{"formula": "Na2MnGe2Se6", "sg": "I4/mcm", "measured": "a = 7.772, c = 19.077 Å (153 K, diffraction)", "xc": "PBE+U", "lattice constant a [Å]": 7.980, "lattice constant c [Å]": 19.438}
{"formula": "KI", "sg": "Fm-3m", "measured": "shear modulus = 6.21 GPa, Young's modulus = 14 GPa, Poisson's ratio = 0.3, C11 = 27.6 GPa (295 K), C12 = 4.3 GPa (rocksalt)", "xc": "BEEF-vdW", "isotropic shear modulus [GPa]": 6.37, "isotropic Young's modulus [GPa]": 16.1, "isotropic Poisson's ratio": 0.264, "elastic constant C11 [GPa]": 27.0, "elastic constant C12 [GPa]": 3.5, "elastic constant C13 [GPa]": 3.5}
{"formula": "NaInO2", "sg": "R-3m", "case": "r²SCAN-relaxed geometry", "measured": "band gap = 3.9 eV (rhombohedral delafossite, powder, diffuse reflectance spectroscopy)", "xc": "PBE0", "calculated band gap [eV]": 4.3}
{"formula": "rocksalt AgCl", "sg": "Fm-3m", "case": "r²SCAN-relaxed geometry", "measured": "formation enthalpy = -127.07 kJ/mol (298.15 K)", "xc": "RPA", "energy of formation [eV/atom]": -0.6}
{"formula": "RbAg2SbS4", "sg": "P3221", "measured": "volume = 26.49 Å³/atom (diffraction)", "xc": "optB86b-vdW", "volume [Å³/atom]": 26}
{"formula": "NaCrSi2O6", "sg": "C2/c", "measured": "a = 9.567, b = 8.695, c = 5.263 Å (10 K, neutron powder diffraction, on the paper's own axes)", "xc": "r2SCANh", "lattice constant a [Å]": 9.566, "lattice constant b [Å]": 8.691, "lattice constant c [Å]": 5.269, "cell angle β [degrees]": 107.73}
{"formula": "NiO", "sg": "Fm-3m", "measured": "formation enthalpy = -58.4 kcal/mol, or -1.27 eV/atom (NaCl type, 298 K)", "xc": "r2SCAN meta-GGA", "energy of formation [eV/atom]": -1.2}
{"formula": "bixbyite Lu2O3", "measured": "band gap = 5.5 eV", "xc": "r2SCANh", "calculated least direct gap [eV]": 5.05}
{"formula": "baghdadite (Ca3ZrSi2O9)", "xc": "DFT (PBEsol)", "electronic permittivity": 3.36}
{"formula": "GdPd3", "sg": "Pm-3m", "measured": "formation enthalpy = -319 kJ/mol (powder, direct synthesis calorimetry)", "xc": "rVV10", "energy of formation [eV/atom]": -0.9}
{"formula": "D022 TaAl3", "measured": "volume = 15.75 Å³/atom (293 K, diffraction)", "xc": "HSEsol", "volume [Å³/atom]": 15}
{"formula": "Al", "sg": "Fm-3m", "measured": "shear modulus = 25 GPa, Young's modulus = 68.9 GPa (fcc, 298 K), Poisson's ratio = 0.34, C11 = 108.2 GPa (fcc, single crystal, 298 K), C12 = 61.3 GPa (cubic, single crystal, 298 K)", "xc": "r2SCAN+rVV10", "isotropic shear modulus [GPa]": 44.3, "isotropic Young's modulus [GPa]": 115, "isotropic Poisson's ratio": 0.297, "elastic constant C11 [GPa]": 146, "elastic constant C12 [GPa]": 68.7, "elastic constant C13 [GPa]": 68.7}
{"formula": "C15 LaPt2", "measured": "a = 7.781 Å (diffraction)", "xc": "HSEsol", "lattice constant a [Å]": 7.735}
{"formula": "Na2In2SiS6", "sg": "Cc", "xc": "r2SCAN+rVV10", "cohesive energy [eV per atom]": 3.82}
{"formula": "rock-salt NaF", "sg": "Fm-3m", "measured": "C44 = 28.8 GPa (rocksalt, low-temperature limit)", "xc": "rVV10", "elastic constant C33 [GPa]": 113, "elastic constant C44 [GPa]": 27.2, "elastic constant C66 [GPa]": 27.2}
{"formula": "MnPS3", "sg": "C2/m", "measured": "band gap = 2.94 eV (layered MPS3 structure, 5 K, optical)", "xc": "vdW-DF3-opt2", "calculated band gap [eV]": 0.9}
{"formula": "fergusonite SmNbO4", "xc": "DFT-LDA", "energy of formation [eV/atom]": -3.5}
{"formula": "orthorhombic ZnGeN2", "sg": "Pna21", "case": "on the r2SCAN structure", "measured": "band gap = 3.3 eV (approximate value)", "xc": "r2SCANh", "calculated least direct gap [eV]": 3.06}
{"formula": "1:2 ordered perovskite Ba3MgNb2O9", "xc": "HSEsol", "electronic permittivity": 4.30}
{"formula": "Bi12GeO20", "sg": "I23", "measured": "a = 10.14 Å (single crystal)", "xc": "r2SCAN+D3", "lattice constant a [Å]": 10.126}
{"formula": "L12 ZrRh3", "measured": "a = 3.921 Å (Cu3Au type)", "xc": "RPBE", "lattice constant a [Å]": 3.981}
{"formula": "delafossite CuGaO2", "sg": "R-3m", "xc": "PBE0", "remark": "the highest polar mode's", "TO phonon at Γ [cm⁻¹]": 626}
{"formula": "ferroelectric LiNbO3", "measured": "C33 = 245 GPa (trigonal, single crystal, 298 K), C44 = 59.73 GPa (296 K, ultrasonic velocities), C66 = 72.8 GPa (single crystal, congruent composition)", "xc": "DFT (PBEsol)", "elastic constant C33 [GPa]": 233, "elastic constant C44 [GPa]": 58.6, "elastic constant C66 [GPa]": 68.9}
{"formula": "Cr2N", "sg": "P-31m", "measured": "a = 4.76, c = 4.438 Å (hexagonal)", "xc": "r2SCAN-L", "lattice constant a [Å]": 4.818, "lattice constant c [Å]": 4.516}
{"formula": "L21 Ni2VSn", "xc": "rVV10", "remark": "in its own antiferromagnetic order", "net moment [μB/atom]": 0.0}
{"formula": "Fe4O5", "sg": "Cmcm", "xc": "vdW-DF2", "spin moment of Fe [μB]": 3.42, "spin moment of O [μB]": 0.15}
{"formula": "Ba2B6O9(OH)4", "sg": "P21", "xc": "DFT (PBEsol)", "energy of formation [eV/atom]": -2.4}
{"formula": "MnSiO3 clinopyroxene", "xc": "r2SCAN meta-GGA", "cohesive energy [eV per atom]": 5.87}
{"formula": "pyrite-type MnTe2", "sg": "Pa-3", "xc": "OFR2", "calculated band gap [eV]": 0.0}
{"formula": "tetragonal TlInSe2", "sg": "I4/mcm", "case": "on the r2SCAN+rVV10 structure", "measured": "smallest direct gap = 1.36 eV (TlSe type, single crystal, forbidden direct transition, extrapolated to zero pressure, optical absorption)", "xc": "QSGW", "calculated least direct gap [eV]": 1.90}
{"formula": "Si2ON2", "sg": "Cmc21", "xc": "rev-vdW-DF2", "bulk modulus [GPa]": 115}
{"formula": "IrSi3", "sg": "P63mc", "measured": "volume = 13.57 Å³/atom (diffraction)", "xc": "r2SCAN+D4", "volume [Å³/atom]": 15}